Simulation summary

Compound & Space group & System & Theory & Result & measured \\
\hline
GaIn$_2$N$_2$As & P3m1, #156 & sheared by +3% between the [1$\bar{1}$00] and [11$\bar{2}$0] axes & MACE-MPA-0 (machine-learned potential) & lowest Γ-point phonon frequency excluding acoustic modes (imaginary reported as negative) 56.03 1/cm & - \\
wurtzite ZnTe & P63mc & +2% biaxial strain in the (11-20) plane & r2SCAN & average volume per atom 29.4 Å³ per atom & unstrained ZnTe (P63mc): volume = 27.59 Å³/atom (diffraction) \\
ZrY$_2$O$_5$ & Cmc2$_1$, #36 & fixed Bi$_2$ZrO$_5$ cell & PBEsol & lowest Γ-point phonon frequency excluding acoustic modes (imaginary reported as negative) 46.59 1/cm; average high-frequency dielectric constant 3.977; direction-averaged n(0) 1.994 & - \\
Zn$_3$AuSc$_3$Si$_2$ & P$\bar{6}$2m, #189 & - & r2SCAN & formation energy from the elements -0.73 eV/atom & - \\